Calculated properties

Hg$_2$SnSiP$_4$ [I$\bar{4}$]; hybrid DFT (HSE06); a-axis lattice thermal conductivity at 300 K (BTE, HSE06): 2.73 W/m-K; lattice thermal conductivity along the b axis at 300 K from the Boltzmann transport equation with HSE06: 2.73 W/m-K; lattice thermal conductivity along the c axis at 300 K (BTE, HSE06): 2.52 W/m-K; MFP below which phonons contribute 50% of κ$_{lat}$ at 300 K (HSE06, BTE): 117.5 nm; average isotopically pure lattice thermal conductivity at 300 K (BTE, HSE06): 2.69 W/m-K; four-phonon scattering fraction for heat-carrying phonons at 300 K (BTE, HSE06): 24.5 %
FeN [F$\bar{4}$3m]; DFT (r2SCAN); compression modulus: 168 GPa [observed: FeN (P63/mmc): bulk modulus = 198 GPa (synchrotron powder XRD in a diamond anvil cell)]
Dy$_2$Pd$_2$In(211) surface [P4/mbm]; DFT (r2SCAN); surface energy γ: 1.19 J/m2
γ2-AuZn$_3$; DFT (r2SCAN); RMS Fermi velocity v$_F$,rms: 6.79 10⁵ m/s
Mn(IO$_3$)$_2$ [P2$_1$]; r2SCAN+U; phonon mean free path at 50% cumulative lattice thermal conductivity at 300 K (BTE, r2SCAN+U): 20.3 nm; four-phonon scattering fraction for heat-carrying modes at 300 K from the Boltzmann transport equation with r2SCAN+U: 7.8 %
TiS$_3$ [P2$_1$/m]; Boltzmann equation in r2SCAN+rVV10; fraction of the phonon thermal conductivity carried by interband tunneling at 300 K (r2SCAN BTE): 2.00 %; lattice thermal conductivity anisotropy ratio κ$_{max}$/κ$_{min}$ at 300 K (BTE, r2SCAN): 9.39; smallest principal value of the lattice thermal conductivity tensor at 300 K from r²SCAN with van der Waals interactions: 1.70 W/m-K; mean phonon Γ/ω (r2SCAN+vdW, 300 K): 2.5 %; orientation-averaged phonon thermal conductivity at 300 K from r²SCAN Boltzmann transport calculations: 8.43 W/m-K [observed: thermal conductivity = 3.5 W/(m K) (polycrystal, 95% dense, laser flash diffusivity from 323 K)]
NbMo$_2$O$_6$ [P4$_2$/mnm]; DFT (r2SCAN); crystallographic density D$_x$: 6.11 g/cm^3; E$_{compound}$ − E$_{competing}$ phases: 54 meV/atom; cohesive energy per atom: 6.16 eV atom⁻¹
Ca2Ge3O8 [C2/m]; r2SCANh; high-frequency dielectric constant ε$_∞$: 3.28; lowest optical phonon frequency at Γ: 135 cm^-1; highest Γ-point phonon frequency including LO–TO splitting: 763 cm^-1
NdPa$_2$O$_6$(01$\bar{1}$3) surface [P$\bar{3}$m1]; r2SCAN+rVV10; work function φ: 2.58 eV
Ca$_6$AlCr$_3$Si$_6$O$_{24}$ [C2/c]; r2SCAN+U; compression modulus: 163 GPa
SrZn2As2 [P-3m1]; DFT (r2SCAN); crystallographic density D$_x$: 5.47 g/cm^3; E$_{compound}$ − E$_{competing}$ phases: -91 meV/atom; cohesive energy per atom: 2.90 eV atom⁻¹
MoO3-II [P21/m]; hybrid DFT (HSE06); calculated energy gap: 3.30 eV [observed: MoO3 (orthorhombic alpha-MoO3, Pnma): band gap = 3.2 eV]
CdZnGe$_2$P$_4$ [I$\bar{4}$]; Boltzmann equation in r2SCAN; fraction of the phonon thermal conductivity carried by interband tunneling at 300 K (r2SCAN BTE): 0.42 %; lattice thermal conductivity anisotropy ratio κ$_{max}$/κ$_{min}$ at 300 K (BTE, r2SCAN): 1.00; lattice thermal conductivity along the least conductive direction at 300 K (BTE, r2SCAN): 19.37 W/m-K; r2SCAN BTE mode-averaged phonon linewidth normalized by frequency at 300 K: 0.66 %; orientation-averaged phonon thermal conductivity at 300 K from r²SCAN Boltzmann transport calculations: 19.42 W/m-K
Na3Ba2Si2 [Cmmm]; DFT (r2SCAN); formation enthalpy: -0.28 eV atom⁻¹
Na$_2$ZnSiO$_4$ [Pc]; DFT (r2SCAN); high-frequency dielectric constant ε$_∞$: 2.64
Sr$_3$Al$_2$As$_4$ [C2/c]; r2SCAN+rVV10; compression modulus: 51 GPa